Simulation summary

compound; space group; system; functional; remark; result; experiment
A-type Eu2O3; P-3m1; -; GGA-PBEsol; -; volume 14 Å³/atom; Eu2O3 (Ia-3): volume 16.05 Å³/atom (diffraction)
MgScGaSnN4; No. 6; -; GGA-PBEsol; -; volume 13 Å³/atom; -
GeSi3O8; No. 65; (001) biaxial strain, ε = +1%; HSE06@PBE; -; theoretical smallest direct gap 5.798 eV; -
TaNb3As2Sb2; No. 8; -; PET-OMAD-S (machine-learned potential); -; formation energy -0.4 eV/atom; -
NaCl-type indium arsenide; -; (111) biaxial strain, ε = -0.8%; r²SCAN; -; volume 23 Å³/atom; unstrained InAs (F-43m): volume 27.79 Å³/atom (diffraction)
ScIn2YN4; No. 156; -; LDA; -; hole mass (harmonic mean over directions) 1.046 m_e; -
Hg6ZnSeTe6; No. 160; -1% strain applied along the [0001] axis; GGA-PBEsol; -; "energy relative to the unstrained cell 0.601 meV/atom; uniaxial stress, positive in tension -0.569 GPa"; -
VW2Si6; No. 12; -; PET-OMat-S (machine-learned potential); without LO-TO splitting; highest zone-center phonon frequency 421 cm-1; -
WNbSi4; No. 12; -; PET-MAD-S 1.6 (machine-learned potential); -; "shear modulus (Hill average) 158.9 GPa; Young's modulus (Hill average) 365.9 GPa"; -
Cd2ZnCl6; -; sheet; LDA; -; "lattice constant a 6.325 Å; mean distance to the nearest neighbour 2.463 Å; height between the outermost atoms 2.797 Å; shortest distance from Cl to its first shell of neighbours 2.428 Å; longest distance from Cl to its first shell of neighbours 2.584 Å"; -
Heusler FeCo2Ge; -; external pressure of 7.5 GPa; LDA; -; "mean Fermi velocity 2.363 10⁵ m/s; largest spin moment on one atom 2.692 μB"; -
WMoO6; No. 4; -; WC; doubtful; mean electron effective mass 0.54 m_e; -
TaW2; Fmmm; +2% uniaxial strain along [100]; EAM (force field); -; "energy relative to the unstrained cell 5.595 meV/atom; uniaxial stress, positive in tension 5.379 GPa"; -
NbTiSi2; No. 187; -; SCAN; -; "density of states within about 0.2 eV of the Fermi level 0.410 states/eV per atom; mean Fermi velocity 6.485 10⁵ m/s"; -
chromium niobate; No. 31; -; GGA-PBEsol; without LO-TO splitting; highest zone-center phonon frequency 683 cm-1; -
CuMgS2; No. 115; -; PET-OMat-S (machine-learned potential); -; lowest optical phonon at the zone centre (negative if imaginary) 99.79 cm⁻¹; -